C6H7NO6S2 (P-1): theory against experiment

### Volume
| source | value | notes |
|---|---|---|
| r2SCAN+rVV10 | 10.32 Å³/atom | calculated |
| expt. | 10.71 Å³/atom | 120 K, diffraction |